Compound & System & Functional & Remark & Result & measured \\
\hline
orthorhombic nickel monogermanide & - & MACE-MPA-0 (machine-learned potential) & - & V/N 13.7 A^3/atom & volume = 13.40 Å³/atom (diffraction) \\
ordered SnS$_{1.5}$Se$_{0.5}$ & Sb atom occupying a Se lattice site (SbSe) in a sheet, 1/6 substitution & HISS & doubtful & electron affinity (EA) 5.73 eV & - \\